Computed values

At the CHGNet 0.3.0 (machine-learned potential) level, Ta2Li2SeTe3 (P3m1) (at 4 GPa) shows an incompressibility of 72 GPa.
According to PBEsol, the sodium oxide NaO (Cmce) has an incompressibility of 48 GPa.
At the MACE-MPA-0 (machine-learned potential) level, LaZnPO (R-3m) shows an incompressibility of 104 GPa.
At the SevenNet-0 (machine-learned potential) level, Mn7Pt intermetallic (P4/mmm) (remark: not the ground state) shows an incompressibility of 173 GPa.
According to PBEsol, V7Ru intermetallic (Im-3m) has an incompressibility of 220 GPa.
According to PET-OMat-S (machine-learned potential), Ta3Co5 (Cmmm) has an incompressibility of 225 GPa.
According to PET-MAD-S 1.6 (machine-learned potential), Nb16AgAu intermetallic (C2/m) has an incompressibility of 140 GPa.
At the MACE-MPA-0 (machine-learned potential) level, the yttrium platinum boride YPt2B2 (Fddd) (remark: doubtful: it relaxed to a cell whose proportions differ from the given one's by over 8%) shows an incompressibility of 153 GPa.
In experiments on CaSe (Fm-3m), the bulk modulus is 51 GPa (equation of state). At the r2SCAN level, the calcium selenide CaSe (P6_3/mmc) shows an incompressibility of 52 GPa.
According to SevenNet-0 (machine-learned potential), AlIn6PSb6 (Imm2) has an incompressibility of 40 GPa.
At the PET-OMat-S (machine-learned potential) level, MnFe2PtPd2 intermetallic (P2/m) (remark: not the ground state) shows an incompressibility of 156 GPa.
At the PET-OMat-S (machine-learned potential) level, the niobium tin bismuth antimonide Nb4Sn4BiSb3 (I4mm) shows an incompressibility of 101 GPa.
At the SevenNet-0 (machine-learned potential) level, Cr2Ru3Ga intermetallic (P4/mmm) shows an incompressibility of 245 GPa.
According to PET-OMat-S (machine-learned potential), Nb6MnMg intermetallic (Pm-3) has an incompressibility of 164 GPa.
According to MACE-MPA-0 (machine-learned potential), CaInBr3 (Pnma) has an incompressibility of 9 GPa.
According to MACE-MPA-0 (machine-learned potential), LaNiO2 (R-3m) has an incompressibility of 113 GPa.